When tetragonal HfCuSi<sub>2</sub> (P4/nmm, No. 129) is calculated with r2SCAN (remark: without LO-TO splitting), the highest zone-center phonon is 359 cm-1.
We ran r2SCAN on orthorhombic Y<sub>5</sub>Si<sub>4</sub> (Pnma, No. 62) (remark: without LO-TO splitting) and found that its highest zone-center phonon is 350 cm-1.
When tetragonal BaLa<sub>4</sub>Cu<sub>5</sub>O<sub>12</sub> (P4/m, No. 83) is calculated with r2SCAN (remark: without LO-TO splitting), the highest zone-center phonon is 604 cm-1.
When B2 caesium iodide is calculated with r2SCAN+rVV10 (remark: without LO-TO splitting), the highest zone-center phonon is 65 cm-1. In experiments on it, the highest zone-centre phonon is 63.7 cm⁻¹ (give or take 1.7).
We ran r2SCAN+rVV10 on cubic Ca<sub>4</sub>P<sub>2</sub>Te (Fd-3m, No. 227) (remark: without LO-TO splitting) and found that its highest zone-center phonon is 314 cm-1.
We ran r2SCAN+rVV10 on orthorhombic C<sub>6</sub>ON<sub>2</sub>S<sub>4</sub>F (Cmc2<sub>1</sub>, No. 36) (remark: without LO-TO splitting) and found that its highest zone-center phonon is 1557 cm-1.
We ran r2SCAN on BaMgO2 (P4/nmm) (remark: without LO-TO splitting) and found that its highest zone-center phonon is 550 cm-1.
When orthorhombic Mn<sub>3</sub>VO<sub>8</sub> (Cmc2<sub>1</sub>, No. 36) is calculated with r2SCAN+U (remark: without LO-TO splitting), the highest zone-center phonon is 712 cm-1.
We ran r2SCAN on Pt2NiGe (I4/mcm) (remark: has imaginary modes; without LO-TO splitting) and found that its highest zone-center phonon is 231 cm-1.
We ran r2SCAN+rVV10 on monoclinic Cs<sub>2</sub>Ba<sub>3</sub>Cu<sub>2</sub>Sb<sub>2</sub>S<sub>10</sub> (C2/m, No. 12) (remark: without LO-TO splitting) and found that its highest zone-center phonon is 426 cm-1.
We ran r2SCAN+rVV10 on MgIn4S7 (P-3m1) (remark: has imaginary modes; without LO-TO splitting) and found that its highest zone-center phonon is 342 cm-1.
When ZnNiSnF6 (P312) is calculated with r2SCAN+U (remark: without LO-TO splitting), the highest zone-center phonon is 443 cm-1.
When C7H9N (Fdd2) is calculated with r2SCAN+rVV10 (remark: has imaginary modes; without LO-TO splitting), the highest zone-center phonon is 3166 cm-1.
When monoclinic Sr<sub>3</sub>CrSn<sub>2</sub>O<sub>9</sub> (C2/m, No. 12) is calculated with r2SCAN+U (remark: has imaginary modes; without LO-TO splitting), the highest zone-center phonon is 835 cm-1.
We ran r2SCAN+rVV10 on orthorhombic chromic anhydride (Ama2, No. 40) (remark: without LO-TO splitting) and found that its highest zone-center phonon is 1068 cm-1.
When monoclinic Ca<sub>2</sub>TeO<sub>5</sub> (C2/c, No. 15) is calculated with r2SCAN (remark: without LO-TO splitting), the highest zone-center phonon is 775 cm-1.
When trigonal Pd<sub>2</sub>Te<sub>3</sub> (P-3m1, No. 164) is calculated with r2SCAN+rVV10 (remark: without LO-TO splitting), the highest zone-center phonon is 174 cm-1.
We ran r2SCAN on tetragonal Na<sub>6</sub>PbO<sub>5</sub> (I4mm, No. 107) (remark: without LO-TO splitting) and found that its highest zone-center phonon is 554 cm-1.
We ran r2SCAN+rVV10 on monoclinic ZrOSCl<sub>6</sub> (P2<sub>1</sub>/c, No. 14) (remark: has imaginary modes; without LO-TO splitting) and found that its highest zone-center phonon is 1137 cm-1.
We ran r2SCAN on rhombohedral ordered Mg<sub>0.5</sub>Hg<sub>0.5</sub>S (R3m, No. 160) (remark: without LO-TO splitting) and found that its highest zone-center phonon is 331 cm-1.
We ran r2SCAN+rVV10 on B2S3 (P21/c) (remark: without LO-TO splitting) and found that its highest zone-center phonon is 1041 cm-1.
When tetragonal SrMnSbF (P4/nmm, No. 129) is calculated with PBEsol+U (remark: without LO-TO splitting), the highest zone-center phonon is 251 cm-1.
When LiAg3Ir2O6 (C2/m) is calculated with r2SCAN (remark: without LO-TO splitting), the highest zone-center phonon is 618 cm-1. Experimentally, LiAg3Ir2O6 (C2/m) has a highest zone-centre phonon of 701.3 cm⁻¹ (powder, Raman).
We ran r2SCAN+U on tetragonal InGeMoO<sub>6</sub> (P4<sub>2</sub>nm, No. 102) (remark: without LO-TO splitting) and found that its highest zone-center phonon is 817 cm-1.